First-principles data

Co2Mn (space group Fd-3m) by DFT (PBEsol) → lowest optical phonon frequency at Γ (imaginary shown as negative) 146.5 1/cm
L12 Co3Pt by hybrid DFT (HSE06) (remark: doubtful: the cell isn't fully relaxed) → near-Fermi-level density of states (DOS, window half-width ≈ 0.4 eV) 0.394 states/eV per atom, DOS spin polarization near EF -56.74 %, maximum local spin moment 2.157 μB
antifluorite CMg2 by DFT (r2SCAN) → lowest optical phonon frequency at Γ (imaginary shown as negative) 381.2 1/cm, orientationally averaged electronic relative permittivity εr,∞ 7.758, orientationally averaged refractive index in the long-wavelength limit 2.785, optical birefringence (extraordinary minus ordinary) 0.000
MgLa2SiO6 (space group C2/m), on the lattice of MgLa2TiO6 by DFT (PBEsol) → lowest optical phonon frequency at Γ (imaginary shown as negative) 41.02 1/cm, orientationally averaged electronic relative permittivity εr,∞ 4.698, orientationally averaged refractive index in the long-wavelength limit 2.167
Al4Cr (space group Im-3m) by PBEsol+DMFT → long-time d-shell moment in the paramagnet (maximum over sites) 0.091 μB, maximum instantaneous local moment of a d shell 1.893 μB, quasiparticle mass renormalization 1.183
InAl4P4Sb (space group R3m), +1.5% uniaxial strain along [11-20] by GAM → energy relative to the unstrained structure 1.754 meV atom⁻¹, σ_uniaxial (tensile > 0) 1.618 GPa
Cd6S3SeTe2 (space group P3m1) by DFT (PBEsol) → volume per atom 28 Å³ per atom
Ge3MgZn2 (space group Cmmm) by hybrid DFT (HSE06) (remark: without LO-TO splitting) → top zone-centre optical mode 218 1/cm
In2PSb (space group C2/m) by DFT (PBEsol) (remark: without LO-TO splitting) → top zone-centre optical mode 184 1/cm
C4N6 (space group Cmce), at 2 GPa by r2SCAN+D3(BJ) → longest center-to-vertex distance in the C coordination polyhedron 1.422 Å, dilatation ΔV/V -11.61 %
NbO4Y (space group I4_1/amd), on the lattice of YVO4 by r2SCAN+D3(BJ)-ATM (remark: without LO-TO splitting) → top zone-centre optical mode 992 1/cm; vs measured: unstrained NbO4Y (M fergusonite (monoclinic), C2/c): highest zone-centre phonon 815 cm⁻¹ (powder, Raman-active modes only, Raman spectroscopy)
MgCdSi2Sb4 (space group I-4) by Hartree-Fock → K0 52 GPa
KN3 (space group R-3m) by PET-OMat-S+D3(BJ) (machine-learned potential) → G_VRH 2.84 GPa, polycrystalline Young's modulus (Hill) 8.12 GPa, C11 23.09 GPa, C12 10.50 GPa, C13 17.53 GPa, C33 48.61 GPa
AsPtSr (space group P6_3/mmc) by DFT (LDA) → E_f -1.0 eV per atom
TeP2O6F2 (space group P-3) by rVV10 → C13 16.29 GPa, C33 28.68 GPa, C44 14.88 GPa, ν_VRH 0.228
AlCu (space group P6/mmm), -2.4% uniaxial strain along [1-100] by SevenNet-0 (machine-learned potential) → volume per atom 15 Å³ per atom; vs measured: unstrained AlCu (C2/m): volume 14.03 Å³/atom (diffraction)
AsCu3S4 (space group Pmn2_1), -0.5% biaxial strain in the (100) plane by DFT (PBEsol) → lowest optical phonon frequency at Γ (imaginary shown as negative) 59.50 1/cm
B4TaZr (space group P6/mmm) by DFT (PBEsol) → volume per atom 10 Å³ per atom
CGa2Ti6 (space group P4/mmm), +1% uniaxial strain along [001] by DFT (PBEsol) → near-Fermi-level density of states (DOS, window half-width ≈ 0.2 eV) 1.016 states/eV per atom, energy relative to the unstrained structure 0.696 meV atom⁻¹, σ_uniaxial (tensile > 0) 1.465 GPa
Ti3Nb3Si4 (space group Amm2) by DFT (r2SCAN) → electron-phonon coupling constant λ 0.242, 300 K electron mean free path 9.866 nm
ordered Si0.1Ge0.9 (space group I-4m2), -0.8% uniaxial strain along [110] by DFT (PBEsol) (remark: without LO-TO splitting) → top zone-centre optical mode 390 1/cm
Cd2Zn3Se4Te (space group Imm2) by hybrid DFT (HSE06) → calculated minimum direct band gap 1.509 eV
Bi2Sc3Se (space group Immm) by HSEsol → calculated energy band gap 0.0 eV
CuOTeY (space group P4/nmm), at 5 GPa by mBEEF → volume per atom 18 Å³ per atom
Fr2KLuI6 (space group Fm-3m) by SCAN (remark: doubtful: it includes the strain energy of another functional's geometry) → E_f -1.8 eV per atom
BBeSi (space group F-43m), on the lattice of BeAlB by DFT (PBEsol) → calculated energy band gap 0.0 eV
Mn4OsTa (space group F-43m) by WC → E_f -0.2 eV per atom
In2GaAlTe4 (space group C2) by DFT (PBEsol) → E_f -0.2 eV per atom
GaGeO3 (space group P-31m), -3.6% uniaxial strain along [11-20], other dimensions held by DFT (r2SCAN) → εs 9
Al3Nb2Pd6Ta (space group Cmmm) by WC → near-Fermi-level density of states (DOS, window half-width ≈ 0.4 eV) 0.610 states/eV per atom
CaGaIr2Y (space group Imm2), +4.5% shear strain between [001] and [100] by OFR2 → near-Fermi-level density of states (DOS, window half-width ≈ 0.2 eV) 0.538 states/eV per atom, energy relative to the unstrained structure 5.067 meV atom⁻¹, shear component of the stress tensor 2.146 GPa
Pb3Te4Zn (space group R3m) by DFT (LDA) → volume per atom 38 Å³ per atom